Formula	Space group	Method	Result	experiment
Li2Tc2N3H	No. 194	HSE06 hybrid DFT	average volume per atom 8.9 Å^3/atom	-
LiLuHf3Si4O16	No. 1	PBE0	formation energy -3.22 eV/atom	-
ZrTiVMn3	No. 186	r2SCAN meta-GGA	magnetic moment per atom 0.56 μ_B/atom	-
AlN	No. 225	HSE06 hybrid DFT	theoretical smallest valence-to-conduction band separation at the same k-point 7.26 eV	AlN (F-43m): smallest direct gap 5.93 eV (film, spectroscopic ellipsometry)
Mg2FeGaMo2O8	No. 44	r2SCAN+U	highest magnetic moment on any atom 3.77 μB; saturation magnetization 0.00 T; energy of the lowest non-ferromagnetic order relative to the ferromagnetic state -225 meV per magnetic atom	-
Ag4Cu3F10	No. 71	r2SCAN+U	modulus of elasticity in shear 10 GPa; modulus of elasticity in tension 29 GPa	-
(20-21) Co3Pd3GeSi2 surface	No. 189	r2SCAN meta-GGA	specific surface energy 1.52 J/m2	-
Zr3N2	No. 167	r2SCAN meta-GGA	magnetic moment per atom 0.00 μ_B/atom	-
Mn2FeO3	No. 72	r2SCAN meta-GGA	highest magnetic moment on any atom 3.91 μB; saturation magnetization 0.00 T; energy of the lowest non-ferromagnetic order relative to the ferromagnetic state -176 meV per magnetic atom	-
Li5CuO3	No. 156	r2SCAN meta-GGA	magnetic moment per atom 0.00 μ_B/atom	-
Sn2TaO6	No. 52	r2SCAN+rVV10	average volume per atom 12.4 Å^3/atom	-
ZnNiSb2S5	No. 14	r2SCAN+rVV10	formation energy -0.45 eV/atom	-
Ti4Nb3Sn	Im-3m	r2SCAN meta-GGA	average volume per atom 17.8 Å^3/atom	-
Eu2Y2Se5	No. 12	r2SCAN meta-GGA	formation energy -2.26 eV/atom	-
ScTaF8	No. 4	r2SCAN+rVV10	theoretical smallest valence-to-conduction band separation at the same k-point 5.60 eV	-
Ru2CuSn	No. 40	r2SCAN meta-GGA	volumetric mass density 10.33 g cm⁻³; energy relative to competing phases 93 meV/atom; cohesive energy 4.91 eV/atom; density of states at the Fermi level 0.59 per eV per atom	-